Calculated properties

compound & space group & system & method & result \\
\hline
ZrPtCu4 & F-43m & - & r2SCAN & volume 13 Å3/atom \\
Cd$_2$ZnTe$_3$ (cadmium zinc telluride) & Cc & - & G0W0 with spin-orbit coupling & computed band gap 1.7 eV \\
beta-MgMoO$_4$ & - & - & a hybrid's calculation of manganese's light (HSE06 ΔSCF on r2SCAN+U's structure, scaled to measurement) & photon energy of Mn(II) emission 1.623 eV \\
GdTe$_2$ (gadolinium telluride) & P4/nmm & (2 1 1)-oriented surface & r2SCAN & work function φ 5.0 eV \\